{"formula": "MgS", "sg": "P63mc", "case": "at 3 GPa", "xc": "DFT (PBEsol)", "unit-cell parameter a [angstrom]": 3.941, "unit-cell edge length c [angstrom]": 25.59, "density [g/cm^3]": 2.175, "mean nearest-neighbour distance [angstrom]": 2.408, "distance from magnesium to the closest atom in its first coordination shell [angstrom]": 2.404, "distance from magnesium to the furthest atom in its first coordination sphere [angstrom]": 2.412, "experimental value": "MgS (Fm-3m) at ambient pressure: density 2.68 g/cm³ (pycnometry)"}
{"formula": "hexagonal BeGd3CrS7", "sg": "P63, No. 173", "xc": "PBE+U", "max. atomic spin moment m_s [μ_B]": 6.860}
{"formula": "orthorhombic ScNbGe2", "sg": "Amm2, No. 38", "xc": "PBE+D2", "remark": "doubtful: it includes the strain energy of another functional's geometry", "enthalpy of formation [eV atom⁻¹]": -0.39}
{"formula": "trigonal TiO2", "sg": "P3221, No. 154", "case": "biaxial ε_∥ = +0.8%, (0001) plane", "xc": "GFN1-xTB (tight binding)", "volume per atom [Å³ per atom]": 17.1, "experimental value": "unstrained TiO2 (P42/mnm): volume 10.39 Å³/atom (300 K, diffraction)"}